First-principles data

Formula & Space group & System & Functional & Remark & V/N [Å^3/atom] & experiment \\
\hline
AlB2-type ScB$_2$ & P6/mmm, #191 & uniaxial [1$\bar{1}$00] strain of -1.5% & DFT (PBEsol) & - & 9.7 & unstrained ScB2 (P6/mmm): volume 10.08 Å³/atom (diffraction) \\
simple cubic Si & - & - & DFT-LDA & - & 15.7 & Si (Fd-3m): volume 20.02 Å³/atom (diffraction) \\
tetragonal TaBiCa$_2$O$_6$ & I4/m, #87 & - & DFT (PBEsol) & - & 14.0 & - \\
BaSrTi2O6 & Amm2 & +3% biaxial strain in the (001) plane & rigid-ion Morse (force field) & doubtful & 13.0 & - \\
tetragonal Sn$_3$NiP$_4$ & I$\bar{4}$2m, #121 & at a pressure of 4 GPa & PET-OMat-S (machine-learned potential) & - & 22.3 & - \\
tetragonal BaNi2As2 & I4/mmm & - & MACE-MPA-0 (machine-learned potential) & - & 20.2 & - \\
rhombohedral GaIn$_3$P$_4$ & R3m, #160 & - & DFT (PBE) & - & 25.3 & - \\
Cu3Se2 & Cmm2 & -2.4% biaxial strain in the (001) plane & DFT (r2SCAN) & - & 17.0 & unstrained Cu3Se2 (P-421m): volume 17.56 Å³/atom (diffraction) \\
LiZnBiS4 & I-4 & at 0.5 GPa & CHGNet 0.3.0 (machine-learned potential) & - & 24.2 & - \\
vacancy-ordered double perovskite Cs2PtCl6 & Fm-3m & -0.5% uniaxial strain along [111] & SCAN & - & 29.8 & unstrained Cs2PtCl6 (Fm-3m): volume 29.41 Å³/atom (diffraction) \\
monoclinic SnSi$_7$Ge$_8$ & Cm, #8 & - & DFT (PBE) & - & 22.8 & - \\
orthorhombic GeTiO$_3$ & Amm2, #38 & at a pressure of 16 GPa & MACE-MPA-0 (machine-learned potential) & - & 11.1 & - \\
trigonal Zn$_2$MnMg$_3$O$_6$ & P3m1, #156 & P3m1 configuration, 25% heteroatomic pairs & DFT (PBEsol) & not the ground state & 12.1 & - \\
CdZnS2 & P-4m2 & - & PBEsol+U & - & 21.6 & - \\
orthorhombic Pd$_5$Pt$_3$ & Cmm2, #35 & -1% biaxial strain parallel to (001) & EAM (force field) & - & 14.6 & - \\
trigonal GaInN$_2$ & P3m1, #156 & +1.5% biaxial strain parallel to (11$\bar{2}$0) & GFN1-xTB (tight binding) & - & 15.2 & - \\
orthorhombic FeAs$_2$ & Pnnm, #58 & - & LAK & - & 15.6 & volume 15.23 Å³/atom (diffraction) \\
α-quartz SiO$_2$ & - & +2.4% biaxial strain parallel to (0001) & Tersoff (force field) & - & 14.0 & unstrained SiO2 (P3221): volume 12.54 Å³/atom (diffraction) \\
tetragonal TiNbSr$_2$O$_6$ & P4/mmm, #123 & - & MACE-MPA-0 (machine-learned potential) & - & 13.0 & - \\
Hf4ZrN5 & I4/mmm & +2% biaxial strain in the (001) plane & DFT (r2SCAN) & - & 12.0 & - \\
Sn2SeTe & P4/mmm & at 1.5 GPa & SevenNet-l3i5 (machine-learned potential) & - & 29.3 & - \\
orthorhombic AlIn$_3$P$_2$As$_2$ & Pmm2, #25 & +3% biaxial strain parallel to (001) & PBE+D3(BJ) & - & 26.0 & - \\
trigonal Sn$_4$Ge$_7$Si & P3m1, #156 & +1.6% biaxial strain parallel to (0001) & GFN1-xTB (tight binding) & - & 27.2 & - \\
GdZnPO & R-3m & +0.5% uniaxial strain along [1-100] & DFT (PBEsol) & - & 16.4 & - \\